Computed values

According to HSE, Al2CS (I-42d) has a formation energy of -0.67 eV/atom.
According to Boltzmann equation in PET-MAD, on a structure that the potential relaxed and DFT didn't, ordered KMgSb₀.₅As₀.₅ (No. 99) (temperature: 300) has a share of the lattice thermal conductivity that is tunnelling between modes at 300 K by the Boltzmann equation in a learned potential of 2.70 %, a share of the heat-carrying phonons' scattering that is by four-phonon collisions at 300 K by the Boltzmann equation in a learned potential of 11.0 %, a free path beyond which half of the heat is carried at 300 K by the Boltzmann equation in a learned potential of 23.2 nm, a lattice thermal conductivity along a at 300 K by the Boltzmann equation in a learned potential of 3.94 W/(m K), a lattice thermal conductivity along b at 300 K by the Boltzmann equation in a learned potential of 3.94 W/(m K) and a lattice thermal conductivity along c at 300 K by the Boltzmann equation in a learned potential of 1.22 W/(m K).
According to DD-RSH-CAM with spin-orbit coupling, ordered CuGa₀.₅Al₀.₅Se₂ (No. 82) has a computed band gap of 2.35 eV. Experimentally, CuGa0.5Al0.5Se2 (alloy) has a band gap of 2.21 eV (single crystal, 10 K, from A exciton series, wavelength-modulated reflectivity).
According to r2SCAN+rVV10, Nb₃Sb₂Te₅ (No. 217) (without spin polarization) has a density of 8.06 g/cm³ and a cohesive energy of 4.34 eV/atom.
At the r2SCAN+U level, calcium pyrovanadate (No. 12) shows a bulk modulus of 79 GPa.
At the r2SCAN+U level, V₂Hf₂O₉ (No. 12) (temperature: 300) shows a lattice thermal conductivity along c at 300 K by the Boltzmann equation in r2SCAN+U of 4.67 W/(m K).
At the r²SCAN level, ZrSc₇O₄ (No. 1) shows a volume of 15.6 Å³/atom.
At the r²SCAN level, GaAuO₂ (No. 166) shows a formation energy of -1.33 eV/atom.
At the r²SCAN level, Sn6Ge (P42/ncm) shows a net magnetic moment of 0.00 μB/atom.
According to r²SCAN, TlYO3 (P-3c1) has a formation energy of -2.31 eV/atom.
At the r2SCAN+U level, galaxite (manganese aluminate) (temperature: 300, grain: 20) shows a share of the heat-carrying phonons' scattering that is by four-phonon collisions at 300 K by the Boltzmann equation in r2SCAN+U of 2.8 % and a free path beyond which half of the heat is carried at 300 K by the Boltzmann equation in r2SCAN+U of 58.1 nm.
According to r²SCAN, LiAu5Si (P4/mmm) has a shear modulus of 32 GPa and a Young's modulus of 88 GPa.
At the HSE06 with spin-orbit coupling where it matters, averaged at 300 K level, rhombohedral tin(II) telluride shows a mean hole mass in HSE06 of 0.07 mₑ. Measurements on SnTe (Fm-3m) find a hole mass of 0.07 m_e.
At the r²SCAN level, SiBCP (No. 156) (temperature: 300, grain: 20) shows a lattice thermal conductivity in its best direction at 300 K by the Boltzmann equation in r2SCAN of 412.05 W/(m K), a mean lattice thermal conductivity with one isotope of each element at 300 K by the Boltzmann equation in r2SCAN of 415.77 W/(m K), a share of the heat-carrying phonons' scattering that is by four-phonon collisions at 300 K by the Boltzmann equation in r2SCAN of 1.5 %, a free path beyond which half of the heat is carried at 300 K by the Boltzmann equation in r2SCAN of 780.6 nm, a lattice thermal conductivity along a at 300 K by the Boltzmann equation in r2SCAN of 412.05 W/(m K) and a lattice thermal conductivity along b at 300 K by the Boltzmann equation in r2SCAN of 412.05 W/(m K).
According to Boltzmann equation in r2SCAN, with B's mass set to 27, AlLi₂BS₄ (No. 82) (temperature: 300, mass of: B, mass: 27.0) has a mean lattice thermal conductivity at 300 K by the Boltzmann equation in r2SCAN, with one element's mass changed of 14.19 W/(m K), a lattice thermal conductivity in its best direction at 300 K by the Boltzmann equation in r2SCAN, with one element's mass changed of 16.03 W/(m K), a lattice thermal conductivity in its worst direction at 300 K by the Boltzmann equation in r2SCAN, with one element's mass changed of 13.28 W/(m K), a ratio of the best direction's lattice thermal conductivity to the worst's at 300 K by the Boltzmann equation in r2SCAN, with one element's mass changed of 1.21, a mean lattice thermal conductivity with one isotope of each element at 300 K by the Boltzmann equation in r2SCAN, with one element's mass changed of 14.52 W/(m K) and a mean width of the phonons, as a share of their frequency, at 300 K by the Boltzmann equation in r2SCAN, with one element's mass changed of 0.86 %.
At the r²SCAN level, 2H-TaNaS₂ shows a density of 6.30 g/cm³, an energy above competing phases of -35 meV/atom and a cohesive energy of 5.11 eV/atom.
At the r2SCAN+U level, gadolinium orthoferrite (No. 161) shows a shear modulus of 74 GPa and a Young's modulus of 190 GPa.
At the HSE level, MgZnBr4 (Cmcm) shows a computed band gap of 4.06 eV.
According to r²SCAN, the (0 2 1) facet of Al₂CoHf (No. 63) (without spin polarization) has a surface energy of 2.16 J/m2.
At the r²SCAN level, Nb₂BeO₄ (No. 194) shows a shear modulus of 113 GPa and a Young's modulus of 281 GPa.
According to r2SCAN+rVV10, ordered As₂Te₁.₅S₁.₅ (No. 1) has a density of 4.68 g/cm³, an energy above competing phases of 28 meV/atom and a cohesive energy of 2.97 eV/atom.
At the r2SCAN+U level, OsFeCa₂O₆ (No. 33) shows a net magnetic moment of 0.00 μB/atom.
At the optB86b-vdW level, Bi(OH)Te·2H₂O (No. 8) shows a density of 4.50 g/cm³ and an energy above competing phases of 51 meV/atom.
According to r2SCAN+U, RhVO4 (Cc) has a formation energy of -1.77 eV/atom.
According to r2SCAN+rVV10, KNa2As (Fm-3m) has a formation energy of -0.52 eV/atom.
At the r²SCAN level, B₃O₂F₅ (No. 14) shows a volume of 11.8 Å³/atom.
At the an optimally tuned hybrid (PBE-based) level, Ga2GeS (I-42d) shows a tuned share of exact exchange at short range of 24.9 % and a spread of the Wannier function that it's tuned on of 4.50 Å².
According to r2SCAN+rVV10, CoNa₉Si₆O₁₈ (No. 148) has a net magnetic moment of 0.00 μB/atom.
At the HSE level, Ge₃As₄ (No. 62) shows a formation energy of -0.05 eV/atom.
According to r²SCAN, molybdenum diboride (No. 141) has a shear modulus of 167 GPa and a Young's modulus of 428 GPa. As measured, MoB2 (phase not stated) has a Young's modulus of 569 GPa.
At the AMSET without the carriers' screening of phonons (r2SCAN's bands fitted to HSE06's, with spin-orbit coupling) level, Mo₃Te₂Se₄ (No. 15) (temperature: 900, bands: hse06, carriers: electrons, doping: 19) shows a Seebeck coefficient with 10¹⁹ electrons per cm³ at 900 K by AMSET of -519 μV/K.
According to HSE, magnesium thioaluminate (No. 166) has a computed band gap of 3.00 eV. As measured, MgAl2S4 (Pnma) has an optical gap of 4.33 eV (at 13 K, by optical absorption, on a single crystal).